{"compound": "K4Co7O16", "space_group": "P21", "method": "vdW-DF2", "largest local spin magnetic moment μ_spin [μ_B]": 2.508}
{"compound": "Ra2LaOsO6", "space_group": "Fm-3m", "method": "HSE06", "largest local spin magnetic moment μ_spin [μ_B]": 2.223}
{"compound": "Mg2ZrMnN4", "space_group": "P2/m", "system": "same cell size and shape as Mg2ZrTiN4", "method": "r2SCAN", "largest local spin magnetic moment μ_spin [μ_B]": 3.029}
{"compound": "Y2CoCrO6", "space_group": "R-3", "method": "r2SCAN-L", "largest local spin magnetic moment μ_spin [μ_B]": 2.639}
{"compound": "CsMnVF6", "space_group": "P312", "method": "PBEsol", "largest local spin magnetic moment μ_spin [μ_B]": 4.426}
{"compound": "C5H10N2NiO8", "space_group": "P-1", "system": "4 GPa", "method": "r2SCAN+rVV10", "largest local spin magnetic moment μ_spin [μ_B]": 1.696}
{"compound": "Cr2WCo5", "space_group": "Cmmm", "method": "r2SCAN", "remark": "doubtful: two programs disagree under PBEsol", "largest local spin magnetic moment μ_spin [μ_B]": 1.695}
{"compound": "Ag2MnGaSe4", "space_group": "C2", "method": "HSE06", "largest local spin magnetic moment μ_spin [μ_B]": 4.258}
{"compound": "FeBi2PbO6", "space_group": "R3", "system": "R3 order with 100% unlike pairs", "method": "PBEsol", "largest local spin magnetic moment μ_spin [μ_B]": 3.605}
{"compound": "RbMnBi", "space_group": "P4/nmm", "method": "r2SCAN+rVV10", "largest local spin magnetic moment μ_spin [μ_B]": 4.284, "measured": "ordered moment 4.24 μB (for Mn, at 4.2 K, by neutron diffraction, on a powder)"}
{"compound": "Li2PbMnCl6", "space_group": "P-1", "system": "ferromagnetic alignment", "method": "LDA", "largest local spin magnetic moment μ_spin [μ_B]": 4.334}
{"compound": "Mg2Cr2O7", "space_group": "C2/m", "system": "↑↑↓ spin order", "method": "PBEsol", "largest local spin magnetic moment μ_spin [μ_B]": 0.941, "energy relative to the ferromagnetically initialized state [meV per Cr atom]": -1.134}